Simulation summary

Calculations on a zirconium atom occupying a lanthanum lattice site in tetragonal RuLaAsO [P4/nmm] (Zr doping level: 25%) with PBEsol+DMFT yield a max. long-lived d moment (PM state) of 0.042 μ_B and a max. d-shell μ_inst of 1.460 μ_B.
With PET-MAD-S 1.6 (machine-learned potential), we obtain for tetragonal HgLiFrSe2 [I-4m2] (remark: without LO-TO splitting) a maximum zone-center phonon frequency (no LO-TO splitting) of 266 cm^-1.
Calculations on monoclinic AlAu4Ag4 [Cm] with HSE06 yield an electronic density of states near the Fermi level (within about 0.4 eV) of 0.246 states/eV per atom and an energy relative to the composition-weighted average of Ag8Al and Au8Al in their I4/mmm forms of -49.12 meV per atom.
Calculations on Sb4In2SeS7Cl2 [P1] with PET-OMAD-S (machine-learned potential) yield a Hill-averaged shear modulus G_H of 27.92 GPa, a Hill Young's modulus E_H of 70.53 GPa, an ω_max(Γ) of the simulation cell of 289.1 cm^-1, an energy relative to the composition-weighted average of Sb2InSe4Cl and Sb2InS4Cl in their C2/m forms of 3.749 meV per atom, a ν (Hill average) of 0.263 and a longitudinal wave velocity of the polycrystalline aggregate of 4.127 km s⁻¹.
Calculations on monoclinic SnMg4SeS2Te2 [Pm] with HSE03 yield an E_onset (α = 10 μm⁻¹) of 2.235 eV, a spectral reflectance at 589 nm of 33.65 %, a n(589 nm) of 3.752, an imaginary refractive index (589 nm) of 0.201, a n(193 nm) of 2.046 and an imaginary refractive index (193 nm) of 2.166.
Calculations on a neutral hafnium-on-nickel antisite defect in cubic Ni4ZrHf [F-43m] (supercell size: 24 atoms, reference: pure elements) with r2SCAN yield a defect formation energy of 0.97 eV.
With LDA, we obtain for the (110) surface plane of tetragonal IrW [P4/mmm] (5.8 Å thick film) an electronic density of states near the Fermi level (within about 0.2 eV) of 1.027 states/eV per atom.
Calculations on the (11-20) surface plane of trigonal ScLuLa2O6 [P3m1] (5.6 Å thick film) with r2SCAN yield a calculated smallest direct gap of 3.149 eV.
With r2SCAN, we obtain for Mn substituting for Si in B20 NiSi [P213] (1 in 16) a unit cell dimension a of 4.470 Å, an average bond length at the dopant site (7 nearest neighbors) of 2.527 Å and a relative change in volume per atom of 0.301 %.
With HSE06, we obtain for orthorhombic BiSc2Y2Te3 [Cmmm] an electronic density of states near the Fermi level (within about 0.4 eV) of 0.512 states/eV per atom, a Hill-averaged shear modulus G_H of 30.38 GPa, a Hill Young's modulus E_H of 78.86 GPa, an energy relative to the composition-weighted average of Sc4BiTe3 and Y4BiTe3 in their Cmmm forms of 23.91 meV per atom, a ν (Hill average) of 0.298 and a longitudinal wave velocity of the polycrystalline aggregate of 4.046 km s⁻¹.
Calculations on the (001) surface plane of monoclinic Al8Cu2Co [C2/m] (9.9 Å thick film) with HSEsol yield a work function of 4.02 eV.
Calculations on the (10-11) surface plane of rhombohedral InCu2Ag2 [R-3m] (5.0 Å thick film) with HSE06 yield a calculated VBM–CBM gap of 0.00 eV.
Calculations on a nanosheet of rhombohedral CaGe2As2 [R-3m] (2-layer slab) with r2SCAN+rVV10 yield an electron affinity χ of 3.74 eV.
With LDA, we obtain for rock-salt MnN (remark: not the ground state) an electronic density of states near the Fermi level (within about 0.4 eV) of 0.717 states/eV per atom, a spin polarisation in the vicinity of the Fermi level of -7.08 % and a maximum atom-resolved spin moment of 2.770 μ_B. In the lab, MnN (theta-MnN, tetragonally distorted NaCl type, I4/mmm) shows an ordered moment of 3.3 μB (for Mn, 300 K, neutron powder diffraction).
Calculations on monoclinic NiCuCo10 [Cm] with r2SCAN yield a cell volume per atom of 10.7 Å3/atom.
Calculations on a neutral As vacancy (next to 1 B) in Ga3B2As5 [Imm2] (50-atom cell) with r2SCAN yield a net spin magnetisation per cell of 1 μ_B and a maximum atom-resolved spin moment of 0.195 μ_B.
With r2SCAN, we obtain for a neutral vacant tin site (site 1 of 4) in monoclinic Sn7Co2La3 [P2/m] (simulation box of 24 atoms) a mean radial displacement of the defect's first coordination shell (positive outward) of -0.015 Å and a maximum host-atom displacement of 0.035 Å.
Calculations on CoPtNi2 [I-4m2] with r2SCAN+rVV10 yield an electronic density of states near the Fermi level (within about 0.4 eV) of 0.947 states/eV per atom, a spin polarisation in the vicinity of the Fermi level of -70.06 % and a maximum atom-resolved spin moment of 2.051 μ_B.
Calculations on the (010) surface of SrPt2As2 [P21/c] (6.7 Å film) with mBEEF yield an electronic density of states near the Fermi level (within about 0.4 eV) of 0.557 states/eV per atom.
With HSE06+D3(BJ), we obtain for a nanosheet of tetragonal V3Te2 [I4/mmm] (2-layer slab) a work function of 4.08 eV.
Calculations on monoclinic PbIn2HgICl3 [Cm] with LDA (remark: doubtful: it includes the strain energy of another functional's geometry) yield a formation energy of -0.99 eV per atom.
Calculations on an antimony atom occupying a tantalum lattice site in A15 SnTa3 (1/24 substitution) with PET-MAD-S 1.6 (machine-learned potential) yield an energy of substitution of 1.17 eV.
Calculations on the (110) surface plane of tetragonal Al5Ni2Co2Ru [P4mm] (4.1 Å thick film) with WC yield a magnetization M of 0.08 μB/atom.
With AM05, we obtain for a platinum atom occupying a palladium lattice site (site 2 of 4) in monoclinic Ni4Pd2FeMn [Pm] (Pt doping level: 12.5%) an electronic density of states near the Fermi level (within about 0.4 eV) of 0.861 states/eV per atom, a spin polarisation in the vicinity of the Fermi level of -21.48 %, a net spin magnetisation per cell of 38.45 μ_B and a maximum atom-resolved spin moment of 3.533 μ_B.